| crystal | space group | system | experimental value | method | result |
|---|---|---|---|---|---|
| AcGaF6 | R-3m | temperature: 300 | - | self-consistent phonons (a learned potential corrected by PBEsol, on DFT's structure as the potential relaxed it when warm) | static ω_min in the superlattice (300 K, SCPH, PBEsol-corrected MLIP) -31 1/cm; static frequency of the softest cell-doubling phonon at 300 K (SCPH, PBEsol-corrected potential) 58 1/cm; lowest optical phonon frequency at Γ in the static limit at 300 K from SCPH with a PBEsol-corrected interatomic potential -31 1/cm; degree of anharmonicity σ at 300 K from SCPH, as relaxed with a machine-learning potential corrected to PBEsol 0.30; V_atom (300 K, SCPH, PBEsol-corrected machine-learned force field) 12.83 Å^3/atom; onset temperature of dynamic stability by SCPH using a PBEsol-corrected machine-learning potential 980 K |
| hexagonal GaCsAs | P-6m2 | - | - | DFT (r2SCAN) | net spin moment 0.2 μB/atom |
| rhombohedral HfNpN2 | R-3m | - | - | DFT (r2SCAN) | maximum atomic magnetic moment μ_max 3.04 μB; saturation magnetisation μ_0M_s 0.00 T; abs((N_↑ − N_↓)/(N_↑ + N_↓)) at EF 0.0 %; energy gain of the FM state over the most stable alternative spin configuration -11 meV per magnetic atom |
| triclinic ordered In0.5Ga1.5Se3 | P1 | - | - | DFT (r2SCAN) | total (electronic + ionic) dielectric constant 11 |
| tetragonal In2Ba3O6 | I4/mmm | - | band gap 2.8 eV (tetragonal, powder) | derived from G₀W₀@r2SCAN | one-shot GW band gap 2.43 eV |
| monoclinic LuSeO3F | P21/m | - | - | DFT (r2SCAN) | mean atomic volume 16 Å^3/atom |
| tetragonal Al4AuPd | P4/mmm | - | - | DFT-PBE | density 6.30 g/cm3; decomposition energy (negative if stable) 10 meV/atom; cohesive energy 3.95 eV per atom; DOS at the Fermi level 0.37 per eV per atom |
| orthorhombic niobium dioxide bromide (NbO2Br) | Ama2 | - | - | hybrid DFT (HSE06) | calculated electronic band gap 2.8 eV |